Calculated properties

Ba2Sb (I4/mmm) by PBE -> formation energy -0.86 eV per atom
Pd3Ni4Ge4Si (Fmm2, orthorhombic), Co(Pd) defect (site 1 of 2), 1 out of 6 by SCAN (remark: doubtful: the average over energy may be far from the value at the Fermi level itself, and can even change the other way) -> density of states within about 0.4 eV of the Fermi level 0.463 states/eV per atom
TaMoS3Se (P3m1, trigonal), Mo(Ta)⁰ defect, supercell size: 24 atoms, reference: pure elements by optB88-vdW (remark: doubtful: it includes the strain energy of another functional's geometry) -> formation energy 0.56 eV
Th2Al (I4/mcm, tetragonal) by PET-MAD-S 1.6 (machine-learned potential) -> formation energy -0.33 eV per atom
Cd2PI (P3m1, trigonal), V(Cd)⁰ defect (4-fold site), supercell size: 36 atoms, reference: pure elements by MACE-MPA-0 (machine-learned potential) -> formation energy 0.40 eV
Bi2InSbTe6 (Pm, monoclinic), freestanding sheet, 1 layer thick by r2SCAN+D3(BJ) (remark: doubtful) -> electron affinity 4.76 eV
AlIr (R-3m, rhombohedral) by PBE -> volume 14.3 Å³ per atom
rocksalt NaF (Fm-3m, cubic), Hg(Na) defect, 1 out of 16 by PBE -> net spin moment of the cell 1 μB, largest spin moment on one atom 0.352 μB
ordered Al1.5Ga0.5O3 (Cm, monoclinic) by MACE-MPA-0 (machine-learned potential) -> formation energy -2.86 eV per atom
Sb2S3 (R-3m, rhombohedral), freestanding sheet, 2-layer stack by PBE+D3(BJ) -> cleavage energy 0.36 J/m²
La9Pd2Pt4 (P1, triclinic) by PBEsol -> volume 26.7 Å³ per atom
tetragonal PbTiO3 by WC -> calculated band gap 1.87 eV
Cd3ZnS4 (P3m1), neutral Cd vacancy (site 2 of 3), under -2.4% of biaxial strain in the (0001) plane (on the ordered crystal's own axes), 32-atom cell, from the pure elements by RPBE (remark: doubtful: it includes the strain energy of another functional's geometry) -> formation energy 2.28 eV
hcp Co (P6_3/mmc, hexagonal) by PBE -> volume 10.9 Å³ per atom; vs measured: volume 11.08 Å³/atom (diffraction)
TiVSi4 (Amm2) by PBEsol -> density of states within about 0.2 eV of the Fermi level 0.514 states/eV per atom
alpha-NiS, (10-10) surface, t_film = 5.9 Å by MACE-MPA-0 (machine-learned potential) -> surface energy 0.53 J/m²